Relaxed structures from a DFT study of Ir on Ti's site in TiO2 (P42/mnm)

They can include metastable forms and reference structures, such as a clean host or a free molecule. Learned potentials proposed many of the starting structures, and made any amorphous part.

A periodic cell (IrO52Ti25, charge -1), relaxed in HSE06 with forces of up to 0.13 eV/Å left:
78
Lattice="9.1927 0 -2.9531 0 4.5963 -8.8593 4.5963 9.1927 0" pbc="T T T"
O 8.254 5.535 -10.268
Ti 6.888 6.892 -10.343
O 10.088 8.297 -10.335
O 8.311 10.076 -10.337
Ti 11.492 11.484 -10.344
O 10.085 12.898 -10.332
Ti 4.61 4.6 -8.857
Ti 9.193 4.593 -8.925
O 1.427 6.02 -8.859
O 10.6 6.003 -8.863
O 3.195 7.788 -8.858
O 7.782 7.801 -8.85
Ti 9.196 9.185 -8.867
O 6.006 10.595 -8.857
O 10.594 10.593 -8.853
O 7.791 12.38 -8.858
O 12.383 12.384 -8.869
O 5.986 6.014 -8.849
Ti 4.607 9.191 -8.839
O 5.49 3.708 -7.387
O 3.703 5.484 -7.377
O 8.298 5.496 -7.382
Ti 2.297 6.888 -7.381
Ti 6.912 6.892 -7.382
O 5.49 8.303 -7.38
O 10.09 8.295 -7.38
O 3.708 10.083 -7.378
O 8.306 10.076 -7.381
O 12.899 10.091 -7.386
Ti 6.907 11.487 -7.375
Ti 11.511 11.478 -7.393
O 0.941 3.657 -7.317
O 3.21 3.181 -5.893
O 7.779 3.204 -5.922
Ti 4.602 4.589 -5.905
Ti 9.19 4.601 -5.938
O 6.003 6.001 -5.905
O 10.596 5.998 -5.914
O 3.198 7.79 -5.897
O 7.79 7.788 -5.905
Ti 4.601 9.189 -5.875
Ti 9.199 9.201 -5.906
O 6.014 10.585 -5.889
O 10.584 10.607 -5.919
O 12.853 10.132 -4.496
Ti 2.286 2.308 -4.422
Ti 6.891 2.299 -4.436
O 0.894 3.699 -4.427
O 5.487 3.713 -4.43
O 10.085 3.705 -4.433
O 3.703 5.494 -4.431
O 8.303 5.486 -4.431
Ti 2.303 6.894 -4.429
Ti 6.885 6.898 -4.431
Ti 11.496 6.896 -4.432
O 5.495 8.294 -4.427
O 10.09 8.305 -4.434
O 8.303 10.082 -4.424
Ir 9.192 0.002 -2.953
O 6.002 1.409 -2.954
O 3.199 3.195 -2.958
O 7.788 3.193 -2.956
Ti 9.186 4.593 -2.972
O 6.012 5.987 -2.96
O 10.598 6 -2.954
O 7.807 7.775 -2.962
O 12.367 7.768 -2.951
Ti 9.18 9.187 -2.954
O 1.41 1.405 -2.943
Ti 4.599 4.603 -2.945
O 3.193 7.785 -2.949
Ti 4.606 9.193 -2.887
O 3.708 0.891 -1.48
Ti 2.3 2.307 -1.47
O 5.482 3.712 -1.474
O 3.706 5.492 -1.477
Ti 6.904 6.889 -1.468
O 5.539 8.253 -1.542

A periodic cell (IrO52Ti25, charge +3), relaxed in HSE06 with forces of up to 0.11 eV/Å left:
78
Lattice="9.1927 0 -2.9531 0 4.5963 -8.8593 4.5963 9.1927 0" pbc="T T T"
O 8.326 5.469 -10.345
Ti 6.848 6.952 -10.342
O 10.101 8.28 -10.343
O 8.323 10.079 -10.332
O 10.106 12.899 -10.346
Ti 11.416 11.438 -10.225
Ir 0.012 4.593 -8.857
Ti 4.62 4.628 -8.87
O 1.288 5.875 -8.855
O 6.02 5.993 -8.86
O 10.613 6.001 -8.869
O 3.169 7.753 -8.865
O 7.804 7.769 -8.861
Ti 4.58 9.226 -8.879
O 6.012 10.598 -8.864
O 7.803 12.379 -8.868
O 12.39 12.383 -8.869
Ti 9.173 9.093 -8.834
O 10.607 10.591 -8.848
Ti 9.2 4.601 -8.746
O 0.892 3.717 -7.399
O 5.499 3.7 -7.373
O 3.701 5.484 -7.396
O 8.308 5.48 -7.361
Ti 6.859 6.889 -7.366
O 5.492 8.3 -7.389
O 10.099 8.288 -7.383
O 3.713 10.097 -7.401
O 8.318 10.074 -7.386
O 12.91 10.087 -7.396
Ti 6.986 11.465 -7.43
Ti 2.389 6.958 -7.316
Ti 11.486 11.521 -7.338
Ti 4.66 9.249 -5.957
O 3.187 3.193 -5.915
O 7.802 3.176 -5.887
Ti 9.14 4.539 -5.853
Ti 4.593 4.596 -5.921
O 6.007 6.002 -5.905
O 10.608 5.997 -5.902
O 3.202 7.789 -5.911
O 7.802 7.782 -5.907
Ti 9.212 9.193 -5.887
O 6.007 10.609 -5.925
O 10.623 10.591 -5.897
Ti 2.305 2.276 -4.474
Ti 11.424 6.831 -4.5
O 5.502 8.305 -4.451
Ti 6.836 2.312 -4.38
O 0.901 3.696 -4.417
O 5.493 3.71 -4.425
O 10.097 3.69 -4.412
O 3.712 5.495 -4.431
O 8.318 5.484 -4.42
Ti 2.31 6.887 -4.43
Ti 6.937 6.908 -4.448
O 10.107 8.3 -4.415
O 8.311 10.083 -4.438
O 12.919 10.067 -4.418
Ti 4.603 9.193 -3.066
O 3.202 3.196 -2.965
Ti 4.652 4.678 -2.977
O 6.005 6.016 -2.95
O 7.789 7.793 -2.952
O 12.519 7.914 -2.958
O 1.42 1.402 -2.944
O 6.008 1.405 -2.943
O 7.799 3.184 -2.947
Ti 9.234 4.577 -2.936
O 10.64 6.03 -2.947
O 3.198 7.782 -2.942
Ti 9.186 9.164 -2.949
Ti 2.389 2.358 -1.587
O 3.702 0.887 -1.465
O 5.488 3.706 -1.481
O 3.709 5.505 -1.467
Ti 6.971 6.832 -1.472
O 5.485 8.315 -1.462

A periodic cell (IrO52Ti25, charge +3, net moment 2 μB), relaxed in DD-RSH-CAM with forces of up to 0.13 eV/Å left:
78
Lattice="9.1927 0 -2.9531 0 4.5963 -8.8593 4.5963 9.1927 0" pbc="T T T"
O 8.331 5.497 -10.4
O 10.111 12.889 -10.353
Ti 6.799 6.978 -10.34
O 10.088 8.299 -10.34
O 8.318 10.073 -10.328
Ti 11.38 11.401 -10.207
Ti 4.614 4.612 -8.865
Ir 0.052 4.651 -8.857
O 1.407 5.999 -8.865
O 6.013 6 -8.865
O 10.603 5.999 -8.876
O 3.184 7.78 -8.868
O 7.785 7.769 -8.862
Ti 4.57 9.221 -8.863
O 6.012 10.602 -8.859
O 7.814 12.361 -8.862
O 12.373 12.371 -8.863
Ti 9.198 4.593 -8.752
Ti 9.169 9.076 -8.841
O 10.589 10.581 -8.82
O 0.907 3.736 -7.45
O 5.498 3.705 -7.369
O 3.719 5.482 -7.396
O 8.296 5.472 -7.389
Ti 2.348 6.917 -7.374
Ti 6.859 6.886 -7.362
O 5.482 8.311 -7.384
O 10.083 8.289 -7.38
O 3.704 10.107 -7.397
O 8.313 10.062 -7.377
O 12.908 10.083 -7.373
Ti 6.998 11.431 -7.41
Ti 11.488 11.526 -7.333
Ti 4.648 9.238 -5.952
O 3.184 3.187 -5.912
O 7.787 3.18 -5.882
Ti 9.137 4.545 -5.859
Ti 4.58 4.598 -5.929
O 6.004 6.007 -5.902
O 10.588 5.989 -5.938
O 3.19 7.791 -5.924
O 7.788 7.776 -5.903
Ti 9.212 9.187 -5.885
O 6.002 10.61 -5.919
O 10.614 10.597 -5.887
Ti 11.374 6.801 -4.54
Ti 2.322 6.917 -4.475
O 8.329 0.901 -4.363
Ti 2.318 2.274 -4.445
Ti 6.793 2.355 -4.382
O 0.874 3.699 -4.438
O 5.477 3.721 -4.418
O 10.084 3.711 -4.428
O 3.709 5.499 -4.437
O 8.308 5.487 -4.429
Ti 6.927 6.892 -4.437
O 5.483 8.312 -4.431
O 10.106 8.293 -4.414
O 8.309 10.073 -4.434
Ti 4.59 9.187 -3.061
O 3.182 3.195 -2.962
Ti 4.596 4.688 -2.972
O 10.623 6.021 -2.95
O 12.455 7.857 -2.952
O 1.41 1.4 -2.946
O 6 1.413 -2.943
O 7.773 3.202 -2.945
Ti 9.218 4.56 -2.948
O 5.994 6.02 -2.942
O 3.182 7.778 -2.949
O 7.781 7.784 -2.946
Ti 9.172 9.163 -2.941
O 3.719 0.878 -1.473
Ti 2.354 2.321 -1.538
O 5.47 3.722 -1.481
O 3.698 5.519 -1.462
Ti 6.988 6.808 -1.465
O 5.498 8.335 -1.408

A periodic cell (IrO52Ti25, charge +2, net moment 3 μB), relaxed in DD-RSH-CAM with forces of up to 0.12 eV/Å left:
78
Lattice="9.1927 0 -2.9531 0 4.5963 -8.8593 4.5963 9.1927 0" pbc="T T T"
O 8.315 5.476 -10.398
Ti 6.822 6.967 -10.344
O 10.09 8.302 -10.337
O 8.316 10.078 -10.332
Ti 11.459 11.485 -10.297
O 10.084 12.901 -10.34
Ti 4.61 4.611 -8.868
O 1.39 5.983 -8.859
O 6.015 6.002 -8.865
O 10.596 5.997 -8.867
O 3.177 7.77 -8.863
O 7.796 7.778 -8.867
Ti 4.573 9.213 -8.866
O 6.014 10.587 -8.862
O 10.613 10.604 -8.854
O 7.798 12.366 -8.86
O 12.39 12.389 -8.864
Ti 9.2 4.598 -8.757
Ti 9.208 9.131 -8.847
O 0.884 3.715 -7.446
O 5.493 3.706 -7.376
O 3.713 5.484 -7.387
O 8.309 5.482 -7.386
Ti 2.332 6.903 -7.363
Ti 6.876 6.903 -7.375
O 5.486 8.3 -7.386
O 10.088 8.299 -7.38
O 3.71 10.078 -7.386
O 8.315 10.074 -7.385
O 12.908 10.08 -7.377
Ti 6.975 11.431 -7.404
Ti 11.479 11.514 -7.368
Ti 4.619 9.214 -5.952
O 3.181 3.189 -5.916
O 7.793 3.185 -5.894
Ti 4.584 4.601 -5.927
Ti 9.174 4.576 -5.859
O 6.007 6.006 -5.906
O 10.607 6.01 -5.901
O 3.187 7.778 -5.911
O 7.786 7.782 -5.905
Ti 9.213 9.189 -5.884
O 6 10.603 -5.917
O 10.612 10.599 -5.895
O 8.312 0.881 -4.367
Ti 2.317 2.275 -4.444
Ti 6.818 2.357 -4.407
O 0.886 3.709 -4.434
O 5.479 3.714 -4.427
O 10.084 3.71 -4.426
O 3.705 5.49 -4.432
O 8.308 5.488 -4.425
Ti 2.302 6.895 -4.428
Ti 6.919 6.886 -4.437
Ti 11.462 6.884 -4.447
O 5.485 8.306 -4.425
O 10.08 8.304 -4.424
O 8.301 10.082 -4.435
Ti 4.597 9.19 -3.054
O 5.995 1.422 -2.952
O 3.18 3.184 -2.958
Ti 4.586 4.657 -2.965
O 12.404 7.804 -2.952
O 1.403 1.399 -2.947
O 7.78 3.202 -2.95
Ti 9.22 4.573 -2.945
O 5.997 6.01 -2.945
O 10.616 6.018 -2.948
O 3.197 7.791 -2.945
O 7.779 7.787 -2.947
Ti 9.182 9.176 -2.943
O 3.71 0.887 -1.472
Ti 2.334 2.304 -1.514
O 5.478 3.71 -1.48
O 3.703 5.486 -1.474
Ti 6.97 6.819 -1.468
O 5.478 8.311 -1.414
Ir 0 0.001 -0.001

A periodic cell (IrO52Ti25, charge +1, net moment 2 μB), relaxed in DD-RSH-CAM with forces of up to 0.21 eV/Å left:
78
Lattice="9.1927 0 -2.9531 0 4.5963 -8.8593 4.5963 9.1927 0" pbc="T T T"
O 8.3 5.491 -10.308
Ti 6.878 6.909 -10.342
O 10.089 8.298 -10.339
O 8.312 10.08 -10.334
Ti 11.465 11.476 -10.288
O 10.087 12.901 -10.337
Ti 4.603 4.614 -8.859
O 1.357 5.949 -8.858
O 6.008 6.006 -8.858
O 10.601 6.002 -8.854
O 3.164 7.757 -8.862
O 7.789 7.783 -8.859
Ti 4.588 9.2 -8.866
Ti 9.178 9.164 -8.853
O 6.003 10.598 -8.862
O 10.608 10.606 -8.862
O 7.785 12.379 -8.862
O 12.383 12.384 -8.852
Ti 9.2 4.596 -8.808
O 0.897 3.701 -7.358
O 5.487 3.707 -7.38
O 3.704 5.485 -7.386
O 8.307 5.485 -7.367
Ti 6.888 6.896 -7.376
O 5.483 8.303 -7.389
O 10.087 8.302 -7.383
O 3.706 10.085 -7.391
O 8.311 10.079 -7.386
O 12.902 10.082 -7.394
Ti 6.924 11.486 -7.402
Ti 11.49 11.506 -7.368
Ti 2.319 6.91 -7.348
O 3.187 3.185 -5.911
O 7.787 3.189 -5.901
Ti 4.595 4.596 -5.908
Ti 9.173 4.576 -5.884
O 6.006 6.004 -5.906
O 10.608 6.01 -5.896
O 3.186 7.779 -5.915
O 7.787 7.784 -5.905
Ti 4.618 9.215 -5.928
Ti 9.206 9.194 -5.904
O 6.006 10.6 -5.911
O 10.606 10.604 -5.9
Ti 11.474 6.875 -4.462
O 12.895 10.087 -4.456
Ti 2.308 2.281 -4.446
Ti 6.873 2.301 -4.408
O 0.891 3.707 -4.419
O 5.482 3.71 -4.426
O 10.088 3.704 -4.42
O 3.706 5.487 -4.428
O 8.31 5.486 -4.423
Ti 2.304 6.894 -4.428
Ti 6.908 6.894 -4.438
O 5.487 8.303 -4.443
O 10.089 8.303 -4.426
O 8.306 10.082 -4.432
Ir 9.192 0.004 -2.953
O 1.41 1.404 -2.96
O 7.79 3.192 -2.95
Ti 4.617 4.624 -2.958
O 6.004 6.005 -2.952
O 3.193 7.785 -2.959
O 7.785 7.783 -2.954
O 12.437 7.839 -2.953
Ti 4.6 9.192 -3.003
Ti 9.187 9.172 -2.952
O 6.007 1.41 -2.949
O 3.185 3.182 -2.95
Ti 9.205 4.584 -2.946
O 10.629 6.032 -2.95
O 3.706 0.888 -1.474
Ti 2.328 2.315 -1.524
O 5.48 3.708 -1.477
O 3.704 5.491 -1.473
Ti 6.915 6.872 -1.47
O 5.492 8.298 -1.501

A periodic cell (IrO52Ti25, net moment 1 μB), relaxed in DD-RSH-CAM with forces of up to 0.30 eV/Å left:
78
Lattice="9.1927 0 -2.9531 0 4.5963 -8.8593 4.5963 9.1927 0" pbc="T T T"
O 8.281 5.51 -10.289
Ti 6.881 6.902 -10.341
O 10.086 8.297 -10.335
O 8.311 10.079 -10.336
Ti 11.48 11.48 -10.317
O 10.086 12.901 -10.334
Ti 4.61 4.608 -8.857
Ti 9.197 4.589 -8.872
O 1.389 5.982 -8.859
O 6 6.01 -8.854
O 10.601 6.005 -8.855
O 3.175 7.767 -8.86
O 7.786 7.79 -8.854
Ti 9.189 9.175 -8.862
O 6.005 10.598 -8.859
O 10.605 10.602 -8.862
O 7.784 12.377 -8.86
O 12.382 12.386 -8.856
Ir 4.604 13.783 -8.857
Ti 4.598 9.195 -8.847
O 5.484 3.71 -7.385
O 3.703 5.484 -7.381
O 8.305 5.49 -7.371
Ti 2.305 6.896 -7.362
Ti 6.905 6.894 -7.378
O 5.484 8.305 -7.387
O 10.087 8.302 -7.382
O 3.707 10.084 -7.388
O 8.308 10.079 -7.383
O 12.901 10.086 -7.393
Ti 6.911 11.489 -7.388
Ti 11.502 11.49 -7.381
O 0.921 3.675 -7.317
O 3.199 3.179 -5.899
O 7.782 3.197 -5.915
Ti 4.597 4.588 -5.906
Ti 9.181 4.591 -5.918
O 6.006 6.003 -5.905
O 10.604 6.008 -5.904
O 3.189 7.781 -5.908
O 7.786 7.785 -5.906
Ti 4.611 9.199 -5.896
Ti 9.201 9.201 -5.906
O 6.012 10.591 -5.896
O 10.594 10.608 -5.912
Ti 11.488 6.89 -4.451
O 12.873 10.113 -4.489
Ti 2.294 2.297 -4.433
Ti 6.885 2.299 -4.424
O 0.892 3.704 -4.418
O 5.485 3.711 -4.429
O 10.085 3.704 -4.423
O 3.706 5.487 -4.429
O 8.309 5.484 -4.424
Ti 2.303 6.894 -4.429
Ti 6.891 6.896 -4.435
O 5.488 8.299 -4.44
O 10.09 8.306 -4.431
O 8.309 10.079 -4.426
O 1.41 1.403 -2.954
O 6.011 1.411 -2.951
O 7.789 3.189 -2.953
Ti 9.194 4.591 -2.965
O 6.009 5.998 -2.957
O 10.618 6.022 -2.952
O 3.192 7.784 -2.957
O 7.794 7.779 -2.958
O 12.403 7.807 -2.953
Ti 9.18 9.179 -2.954
O 3.188 3.187 -2.95
Ti 4.605 4.614 -2.949
Ti 4.6 9.198 -2.94
O 3.707 0.888 -1.478
Ti 2.312 2.309 -1.496
O 5.481 3.71 -1.476
O 3.707 5.491 -1.476
Ti 6.91 6.883 -1.469
O 5.511 8.278 -1.527

A periodic cell (IrO52Ti25, charge -1), relaxed in DD-RSH-CAM with forces of up to 0.15 eV/Å left:
78
Lattice="9.1927 0 -2.9531 0 4.5963 -8.8593 4.5963 9.1927 0" pbc="T T T"
O 8.258 5.531 -10.253
Ti 6.894 6.888 -10.342
O 10.083 8.301 -10.333
O 8.31 10.074 -10.337
Ti 11.492 11.484 -10.344
O 10.081 12.901 -10.331
Ti 4.608 4.6 -8.856
Ti 9.193 4.594 -8.914
O 1.437 6.029 -8.858
O 10.605 6.006 -8.862
O 3.194 7.787 -8.857
Ti 9.193 9.188 -8.866
O 6.006 10.602 -8.857
O 10.596 10.596 -8.855
O 7.785 12.38 -8.858
O 12.379 12.38 -8.868
O 5.99 6.015 -8.849
O 7.778 7.798 -8.849
Ti 4.608 9.191 -8.843
O 5.485 3.711 -7.387
O 3.706 5.482 -7.377
O 8.3 5.493 -7.375
Ti 2.297 6.89 -7.38
Ti 6.91 6.892 -7.381
O 5.488 8.307 -7.382
O 10.086 8.3 -7.381
O 3.711 10.081 -7.38
O 8.307 10.076 -7.38
O 12.9 10.09 -7.393
Ti 6.902 11.492 -7.375
Ti 11.508 11.478 -7.394
O 0.936 3.661 -7.302
O 3.206 3.179 -5.893
O 7.776 3.199 -5.923
Ti 4.602 4.589 -5.904
Ti 9.189 4.601 -5.933
O 6.005 6.003 -5.905
O 10.599 6 -5.915
O 3.196 7.788 -5.896
O 7.787 7.785 -5.905
Ti 4.602 9.189 -5.879
Ti 9.198 9.201 -5.907
O 6.017 10.589 -5.889
O 10.588 10.609 -5.919
O 12.857 10.128 -4.512
Ti 2.289 2.308 -4.421
Ti 6.897 2.294 -4.436
O 0.892 3.7 -4.42
O 5.486 3.713 -4.431
O 10.082 3.707 -4.431
O 3.707 5.49 -4.43
O 8.306 5.482 -4.429
Ti 2.303 6.894 -4.429
Ti 6.886 6.898 -4.432
Ti 11.496 6.895 -4.432
O 5.493 8.296 -4.434
O 10.087 8.307 -4.435
O 8.308 10.078 -4.423
Ir 9.191 0.003 -2.953
O 6.008 1.409 -2.953
O 3.197 3.192 -2.956
O 7.788 3.187 -2.955
Ti 9.185 4.593 -2.968
O 6.015 5.991 -2.961
O 10.6 6.002 -2.954
O 7.803 7.774 -2.963
O 12.357 7.758 -2.953
Ti 9.183 9.186 -2.954
O 1.414 1.408 -2.944
Ti 4.602 4.6 -2.946
O 3.189 7.781 -2.95
Ti 4.605 9.193 -2.898
O 5.535 8.258 -1.556
O 3.712 0.888 -1.48
Ti 2.3 2.306 -1.47
O 5.482 3.714 -1.475
O 3.71 5.488 -1.479
Ti 6.899 6.894 -1.469

A periodic cell (IrO52Ti25, charge +3), relaxed in DD-RSH-CAM with forces of up to 0.14 eV/Å left:
78
Lattice="9.1927 0 -2.9531 0 4.5963 -8.8593 4.5963 9.1927 0" pbc="T T T"
O 8.33 5.465 -10.349
Ti 6.84 6.955 -10.342
O 10.098 8.282 -10.343
O 8.327 10.074 -10.334
O 10.104 12.901 -10.345
Ti 11.419 11.441 -10.228
Ir 0.011 4.594 -8.857
Ti 4.62 4.624 -8.869
O 1.285 5.873 -8.855
O 6.02 5.999 -8.86
O 10.614 6.002 -8.868
O 3.162 7.747 -8.865
O 7.8 7.768 -8.863
Ti 4.583 9.226 -8.874
O 6.018 10.598 -8.865
O 7.802 12.372 -8.867
O 12.388 12.382 -8.867
Ti 9.199 4.599 -8.751
Ti 9.177 9.094 -8.838
O 10.611 10.595 -8.849
O 0.887 3.72 -7.404
O 5.497 3.705 -7.374
O 3.704 5.483 -7.396
O 8.312 5.476 -7.364
Ti 6.863 6.891 -7.366
O 5.489 8.303 -7.389
O 10.095 8.29 -7.383
O 3.717 10.095 -7.399
O 8.321 10.069 -7.387
O 12.914 10.085 -7.394
Ti 6.989 11.454 -7.426
Ti 2.384 6.954 -7.317
Ti 11.484 11.518 -7.341
Ti 4.658 9.247 -5.952
O 3.186 3.188 -5.916
O 7.798 3.176 -5.888
Ti 9.143 4.541 -5.858
Ti 4.593 4.598 -5.922
O 6.01 6.005 -5.905
O 10.614 6.002 -5.9
O 3.198 7.784 -5.913
O 7.798 7.78 -5.906
Ti 9.213 9.19 -5.886
O 6.011 10.61 -5.925
O 10.624 10.597 -5.897
Ti 2.308 2.279 -4.472
Ti 11.428 6.835 -4.498
Ti 6.832 2.323 -4.384
O 0.896 3.698 -4.419
O 5.49 3.715 -4.424
O 10.094 3.692 -4.414
O 3.715 5.493 -4.431
O 8.322 5.481 -4.42
Ti 2.31 6.887 -4.43
Ti 6.933 6.905 -4.447
O 5.499 8.309 -4.448
O 10.104 8.301 -4.416
O 8.314 10.079 -4.438
O 12.923 10.064 -4.413
Ti 4.604 9.196 -3.061
O 3.198 3.192 -2.964
Ti 4.646 4.678 -2.974
O 7.788 7.787 -2.951
O 12.521 7.916 -2.958
O 1.421 1.403 -2.946
O 6.009 1.411 -2.945
O 7.793 3.184 -2.947
Ti 9.23 4.576 -2.941
O 6.009 6.017 -2.949
O 10.646 6.036 -2.946
O 3.197 7.781 -2.943
Ti 9.186 9.167 -2.949
Ti 2.386 2.354 -1.584
O 3.704 0.885 -1.467
O 5.484 3.711 -1.481
O 3.712 5.503 -1.466
Ti 6.979 6.828 -1.472
O 5.48 8.32 -1.457

A periodic cell (IrO52Ti25, charge +3, net moment 2 μB), relaxed in DD-RSH-CAM with forces of up to 0.17 eV/Å left:
78
Lattice="9.1927 0 -2.9531 0 4.5963 -8.8593 4.5963 9.1927 0" pbc="T T T"
O 8.304 5.454 -10.398
Ti 6.818 6.981 -10.354
O 10.11 8.261 -10.349
O 8.333 10.062 -10.333
Ti 11.444 11.468 -10.267
O 10.079 12.906 -10.338
Ti 4.635 4.635 -8.875
O 1.35 5.931 -8.861
O 6.015 6.004 -8.863
O 10.62 6.008 -8.861
O 3.18 7.767 -8.86
O 7.807 7.768 -8.869
Ti 4.579 9.228 -8.867
O 6.035 10.58 -8.869
O 7.804 12.364 -8.87
O 12.389 12.386 -8.863
Ti 9.213 4.624 -8.754
Ti 9.205 9.076 -8.841
O 10.622 10.592 -8.846
O 5.472 12.886 -7.454
O 5.491 3.714 -7.377
O 3.694 5.496 -7.397
O 8.318 5.475 -7.378
Ti 6.861 6.9 -7.366
O 5.492 8.302 -7.383
O 10.096 8.286 -7.375
O 3.718 10.076 -7.384
O 8.328 10.063 -7.396
O 12.924 10.09 -7.374
Ti 7.021 11.424 -7.436
Ti 11.481 11.515 -7.373
Ti 11.481 6.865 -7.326
Ti 2.434 6.989 -7.266
O 3.19 3.19 -5.933
O 7.799 3.179 -5.895
Ti 9.142 4.54 -5.865
Ti 4.578 4.587 -5.927
O 6.012 6.012 -5.91
O 10.614 5.997 -5.89
O 3.216 7.799 -5.87
O 7.793 7.779 -5.907
Ti 4.663 9.247 -5.946
Ti 9.234 9.202 -5.878
O 6.014 10.604 -5.931
O 10.615 10.597 -5.896
Ti 2.3 2.268 -4.481
Ti 6.94 6.908 -4.458
Ti 6.806 2.352 -4.395
O 0.895 3.705 -4.444
O 5.489 3.724 -4.436
O 10.099 3.677 -4.416
O 3.718 5.499 -4.43
O 8.322 5.472 -4.425
Ti 11.456 6.87 -4.437
O 5.504 8.316 -4.421
O 10.079 8.302 -4.417
O 8.304 10.082 -4.444
O 12.897 10.054 -4.365
Ti 4.601 9.202 -3.057
O 1.43 1.421 -2.954
O 5.984 1.429 -2.95
O 3.209 3.206 -2.998
O 7.783 3.188 -2.951
Ti 9.241 4.57 -2.952
Ti 4.643 4.716 -2.971
Ir 13.752 9.138 -2.951
O 6.015 6.015 -2.948
O 10.616 6.004 -2.943
O 3.201 7.789 -2.931
O 7.791 7.785 -2.948
O 12.392 7.787 -2.948
Ti 9.175 9.169 -2.948
Ti 2.425 2.393 -1.608
O 3.688 0.9 -1.46
O 5.486 3.713 -1.483
O 3.71 5.488 -1.475
Ti 7.012 6.798 -1.472
O 5.469 8.292 -1.406
